Simulation summary

Compound, Space group, System, expt., Method, Remark, Heat of formation [eV atom⁻¹]
Na2TeO4 (sodium tellurate), I4/mmm, -, Na2TeO4 (phase not stated): formation enthalpy -313 kcal/mol (298 K), RPA@r2SCAN, doubtful: it includes the strain energy of another functional's geometry, -1.53
Cu2ZnSnS4, Pmn21, -, "Cu2ZnSnS4 (I-4): formation enthalpy -468 kJ/mol, or -0.606 eV per atom (at 298 K, by reaction calorimetry from simple sulphides)", PBEsol, -, -0.49
Re2 S1 Sn2 Te7, P3m1, -, -, PBEsol, doubtful: it includes the strain energy of another functional's geometry, 0.18
Ba2 Ga1 In3 Ir4, P-4m2, -, -, TM, -, -0.17
Mo1 Si4 W2 Zr1, C2/m, -, -, PBEsol, -, -0.10
AgSn2Se3, C2/m, C2/m order, -, PBEsol, -, -0.34
B2 Ga1 N2 P1, P3m1, -, -, RPA@r2SCAN, -, -0.38
Ag4 Hf1 Sc5, P4/mmm, -, -, r2SCAN+rVV10, -, -0.21
V2AlC, R-3m, -, "V2AlC (P63/mmc): formation enthalpy -188.3 kJ/mol (298 K, from measured equilibrium temperature)", vdW-DF-cx, doubtful: it includes the strain energy of another functional's geometry, -0.50
P1 Rh1 Ru1, F-43m, -, -, PBEsol, -, -0.55
Cu2 Ga1 In1 Ni4, I4/mmm, -, -, PET-OMat-S (machine-learned potential), -, -0.14
Nb1 O8 Si3, Cmmm, -, -, PBEsol, -, -2.05
Mo1 S5 Se3 Sn3, Cm, -, -, PBEsol, -, -0.37
Hf1 Sb1, P4/nmm, -, -, RPA@r2SCAN, -, -0.52
Ca1 N2 Ti1, I41/amd, -, -, PBEsol, -, -1.37
Au1 Pb2 Pt1, P-3m1, -, -, LDA, -, -0.06
BaHfSb2O8, C2/m, -, -, LDA, doubtful: it includes the strain energy of another functional's geometry, -2.31
Ca3Ir2O6, R-3c, -, -, r2SCAN, -, -2.02
Cs2 Hf1 Na2 Te4, C222, -, -, PBEsol, -, -0.94
Ge2 Y1, I41/amd, -, -, PBEsol, -, -0.60
RbGeCl3 (rubidium germanium chloride), Pmn21, -, -, MS2, doubtful: it includes the strain energy of another functional's geometry, -1.34
Cs1 Na2 S1 Se3 Ta1, Cm, -, -, HSE06, -, -1.21
MoMnFeAl, F-43m, -, -, TM, -, -0.22
Co1 Cu2 Ti2, P-3m1, -, -, r2SCAN, doubtful, 0.10